Formula  Space group  System  observed  Theory  Remark  Result
CaRhBi2  P4/nmm, tetragonal  -  -  r2SCAN  the magnetic order is undecided  maximum magnetic moment on an individual atom 0.35 Bohr magnetons; Js 0.04 T; magnitude of the spin polarization at the Fermi level 10 %; ferromagnetic stabilization energy relative to the lowest competing magnetic order 0.0 meV per magnetic atom
Th2Ga4Al3  Cmce  -  -  the Boltzmann equation for a metal (r2SCAN, scaled by Ziman's formula, with PBEsol's spin-orbit correction)  -  phonon-limited resistivity at 77 K from the Ziman formula (r2SCAN, including any spin-orbit correction) 5.68 μΩ cm
Sm2InH2  I4/mmm, tetragonal  -  -  HSE06+D3  4f levels left out  calculated band-gap energy 0.0 eV
RhNbO4  I41md, tetragonal  -  -  G0W0 with spin-orbit coupling  -  calculated band-gap energy 1.9 eV
alpha-Ga4GeO8  C2/m, monoclinic  -  volume = 10.84 Å³/atom (diffraction)  r2SCAN  -  volume 11 A^3/atom
La4Cu3MoO12  P21/m  -  -  r2SCAN+U  the magnetic order is undecided  total magnetic moment per atom 0.0 μB/atom
Pt3In4  R-3m, rhombohedral  -  -  r2SCAN  -  volume 20 A^3/atom
Hf5GaSn3  P63/mcm, hexagonal  -  -  PBEsol  -  enthalpy of formation -0.5 eV atom⁻¹
D019 WIr3  P63/mmc  (10-13) surface  -  r2SCAN  -  surface energy 3.2 J/m²
CuBe2GaTe4  I-4, tetragonal  temperature: 300  -  r2SCAN  -  r2SCAN BTE lattice thermal conductivity along c at 300 K 16.74 W/m·K
Zn3BeSe4  I-42m  temperature: 300, grain: 20  -  Boltzmann equation in r2SCAN  -  mean κ_lat at T = 300 K obtained by solving the phonon Boltzmann equation with r2SCAN force constants 15.14 W/m·K; smallest eigenvalue of the κL tensor at 300 K (r2SCAN-BTE) 14.60 W/m·K; highest-to-lowest directional ratio of lattice thermal conductivity κl at 300 K obtained by solving the BTE with r2SCAN force constants 1.06; r2SCAN BTE mode-averaged phonon linewidth normalized by frequency at 300 K 0.67 %; ratio of coherence conductivity κc to total lattice thermal conductivity κL at 300 K (BTE with the r2SCAN functional) 0.71 %; r2SCAN orientationally averaged lattice thermal conductivity κ_lat for 20 nm grains at 300 K 2.96 W/m·K
monoclinic NbTe2  -  -  -  r2SCAN+rVV10  -  total magnetic moment per atom 0.0 μB/atom
Mg2CdIn5  Pbam, orthorhombic  -  -  anisotropic Eliashberg theory in r2SCAN  -  superconducting transition temperature from anisotropic Eliashberg theory in r2SCAN, including any correction for spin-orbit coupling 1.9 K
zinc-blende CdTe  F-43m  -  band gap = 1.44 eV (cubic, direct), band gap = 1.56 eV (bulk), density = 5.849 g/cm³  HSEsol  -  calculated minimum vertical gap between the valence and conduction bands 1.51 eV; calculated SOC-corrected band gap 1.20 eV; density 5.87 g/cm³; formation energy with respect to competing phases -317 meV/atom
(150) La2Pt4Al3 surface  Cmce, orthorhombic  -  -  r2SCAN  -  electron work function 3.3 eV
(001) orthorhombic NdCoO3 surface  Pnma, orthorhombic  no spin  -  r2SCAN  -  surface energy 1.7 J/m²